Task: estimate the PET-OMat-S+D3(BJ) (machine-learned potential) result for monoclinic ordered Cd0.5Zn0.5O (space group Cm) (biaxially strained by -2% in the (001) plane).
Answer: average volume per atom 14.0 Å^3/atom

Q: What does DFT (PBE) give for orthorhombic AlInAsSb (space group Pmm2)?
A: The average volume per atom is 29.5 Å^3/atom.

Task: estimate the PBE+U result for AgCr3O2F6 (space group P21/c).
Answer: average volume per atom 12.3 Å^3/atom

Task: estimate the GFN1-xTB (tight binding) result for SiGe (space group Ama2) (+0.8% uniaxial strain along [100]).
Answer: average volume per atom 23.2 Å^3/atom

Task: estimate the GFN1-xTB (tight binding) result for rhombohedral ordered In0.8Al0.2P (space group R3m).
Answer: average volume per atom 25.4 Å^3/atom

Task: estimate the DFT (PBEsol) result for tetragonal Zr4CAs4 (space group I4/mmm) (under 6 GPa).
Answer: average volume per atom 24.0 Å^3/atom

Task: estimate the PET-MAD-S 1.6 (machine-learned potential) result for Si3C2Ge (space group Cmc21).
Answer: average volume per atom 13.0 Å^3/atom

Q: What does RPBE give for cubic FeNi (space group Pm-3m)?
A: The average volume per atom is 12.0 Å^3/atom.
Experiment gives FeNi (P4/mmm) a volume of 11.49 Å³/atom (diffraction).